DFT results

demicheleite-(Cl) (BiSCl), neutral S_Cl center, supercell of 24 atoms / PBE+D3(BJ) / net μ_spin per cell 1 μ_B / maximum atom-resolved spin moment 0.534 μ_B
SnSi13 in R3, neutral Xe_i center, supercell of 42 atoms / r2SCAN meta-GGA / max. displacement of host atoms 1.584 Å
ordered GaTe0.5Se0.5 in P6_3mc, isolated sheet, 4-layer stack / r²SCAN+D3(BJ) (remark: doubtful) / electron affinity χ 5.04 eV
GaTaTe4 in P2/m / PBE+D3(BJ) / E_form -0.18 eV atom⁻¹
monoclinic GeP in C2/m, sheet, 2 layers / DFT-LDA / electron affinity χ 4.37 eV
Mn2Fe3 in C2/m, (001) face, d_slab = 4.4 Å / DFT (PBEsol) / WF 3.97 eV
TlBiTe2 in R-3m, (10-10) face, d_slab = 6.6 Å / DFT (PBE) / ionization potential 4.41 eV
CdAs in Pbca, (001) face, d_slab = 4.1 Å / MACE-MPA-0 (machine-learned potential) / surface energy per unit area 0.37 J/m²
ordered RuGe0.5Si0.5 in P4/mmm, As_Si center, As doping level: 12.5% / r2SCAN meta-GGA / DOS within ~0.4 eV of EF 0.198 states/eV per atom
ordered Hg0.2Zn0.8Se0.1S0.5Te0.4 in R3m / PET-OMAD-S (machine-learned potential) / E_form -0.49 eV atom⁻¹
WSeTe, neutral W_Se center in a sheet, 36-atom supercell, elemental reference states / DFT (PBEsol) (remark: doubtful) / E_form 6.14 eV
ordered In0.25Ga0.75Se in P2_1/m, isolated sheet, 3-layer stack / PBEsol+D3(BJ) (remark: doubtful) / ionization potential 5.15 eV
glaserite-type K1.5Na0.5SeO4 in P-3m1 / r²SCAN+rVV10 / me* 0.55 m₀
ordered InSe0.5S0.5 in P2_1/m / PBEsol+D3 / theoretical energy gap 0.60 eV
ordered AlP0.6As0.4 in I-4m2, neutral V_As center, 50-atom supercell, elemental reference states / DFT-LDA (remark: doubtful: it includes the strain energy of another functional's geometry) / E_form 3.95 eV
Ga in Cmce / DFT (PBEsol) / a-axis lattice constant 4.497 Å [expt.: a = 4.521, b = 7.662, c = 4.527 Å (293 K, on the paper's own axes)]
ordered Hg0.8Zn0.2S in R3m / MACE-MPA-0 (machine-learned potential) (remark: without LO-TO splitting) / highest phonon wavenumber at q = 0 (without LO–TO splitting) 287 cm⁻¹
MnSbS3 in R-3, neutral V_S center, supercell of 30 atoms / DFT (PBEsol) / net μ_spin per cell 0.000 μ_B / maximum atom-resolved spin moment 3.499 μ_B
ordered PtAl0.25Ga1.75 in P-43m / r2SCAN meta-GGA (remark: doubtful) / DOS within ~0.4 eV of EF 0.321 states/eV per atom
bct C in I4/mmm, (101) surface, 6.5 Å film, hydrogen-capped / r²SCAN+D4 (remark: doubtful: it includes the strain energy of another functional's geometry) / excess energy per unit surface area vs. the bulk and free H2 molecules -0.475 J/m²
Ru4AlGe3 in Im-3m / PET-OMAD-S (machine-learned potential) / atomic volume 13.3 Å³ per atom
Ag3Br2I in I4/mmm, (110) face, d_slab = 5.8 Å / PBE+D3 / ionization potential 5.48 eV
InGaS2 in P63mc, sheet, 2 layers / r²SCAN+D4 (remark: doubtful) / orientationally averaged effective hole mass (harmonic average) 4.439 m₀
Cd3Mg3SSe5 in P3m1, Cl_Se center (site 2 of 5), substitution level 1/20 / RPBE (remark: doubtful: it includes the strain energy of another functional's geometry) / substitution energy 0.50 eV
SnSSe in C2/m, isolated sheet, 3-layer stack / HSE06@PBE / theoretical energy gap 1.56 eV [expt.: SnSSe (alloy, P-3m1): band gap 1.59 eV (nanostructure, diffuse reflectance)]
NaInSeTe in C2/m, (100) face, d_slab = 12.0 Å / DFT (PBEsol) / electron affinity χ 4.12 eV
SnWO4 in I4_1md, (110) face, d_slab = 4.8 Å / r2SCAN meta-GGA / theoretical minimum direct energy gap 3.769 eV [expt.: bulk SnWO4 (β, P213): optical gap 2.91 eV (powder, microcubes)]
MoSSe in P-3m1 / PBE+D3(BJ) / a-axis lattice constant 3.212 Å / c-axis lattice parameter 12.41 Å / theoretical density 6.200 g/cm3 / average distance from each atom to its closest neighbor 2.444 Å / avg. interlayer spacing 6.205 Å
MgSiP2 in Pna2_1, (010) face, d_slab = 4.0 Å / DFT-LDA / ionization potential 5.91 eV
ordered CsMgBr1.5I1.5 in Pm, Te_I center (site 1 of 3), Te doping level: 11.1% / HSE06 hybrid DFT / theoretical widest band gap in the vicinity of the Fermi level 2.483 eV / theoretical electronic gap between occupied and empty levels 1.492 eV / maximum atom-resolved spin moment 0.420 μ_B
ordered Hf0.5Zr2.5N4 in I-4 / DFT (PBEsol) / me* 0.58 m₀
SnPt3S4Se4 in P2/m, neutral Pt_Se center (next to 1 Pt and 2 Sn), supercell of 24 atoms / HSEsol / theoretical widest band gap in the vicinity of the Fermi level 0.612 eV / theoretical electronic gap between occupied and empty levels 0.612 eV